Simulation summary

[r²SCAN, at 300 K with vibrations] corundum-type Mg₄Nb₂O₉: vibrationally corrected r²SCAN volume at room temperature = 10.90 A^3/atom [measured: volume = 10.79 Å³/atom (diffraction)]
[r²SCAN, at 300 K with vibrations] Zr5Sn3N in P63/mcm: vibrationally corrected r²SCAN volume at room temperature = 20.06 A^3/atom
[r²SCAN, at 300 K with vibrations] rhombohedral NaBiTi₂O₆ in No. 146: vibrationally corrected r²SCAN volume at room temperature = 11.88 A^3/atom
[r²SCAN+rVV10, at 300 K with vibrations] Y2SbSe in Pmmn: vibrationally corrected r²SCAN volume at room temperature = 26.91 A^3/atom
[r²SCAN, at 300 K with vibrations] anti-CdI2-type Ta₂C: vibrationally corrected r²SCAN volume at room temperature = 13.89 A^3/atom [measured: volume = 13.77 Å³/atom (293 K, diffraction)]
[r²SCAN, at 300 K with vibrations] orthorhombic TiRhSi in No. 62: vibrationally corrected r²SCAN volume at room temperature = 14.46 A^3/atom
[r²SCAN, at 300 K with vibrations] cubic Hf₄BN₃ in No. 221: vibrationally corrected r²SCAN volume at room temperature = 12.21 A^3/atom
[r²SCAN, at 300 K with vibrations] MnP-type PtGe in No. 62: vibrationally corrected r²SCAN volume at room temperature = 16.61 A^3/atom [measured: volume = 16.08 Å³/atom (diffraction)]
[r²SCAN, at 300 K with vibrations] full-Heusler Ru₂MnSi: vibrationally corrected r²SCAN volume at room temperature = 12.83 A^3/atom
[r²SCAN, at 300 K with vibrations] trigonal Hf₄Sn₂CN in No. 164: vibrationally corrected r²SCAN volume at room temperature = 17.11 A^3/atom
[r²SCAN, at 300 K with vibrations] MoGe2 in Pnma: vibrationally corrected r²SCAN volume at room temperature = 15.83 A^3/atom [measured: volume = 15.65 Å³/atom (diffraction)]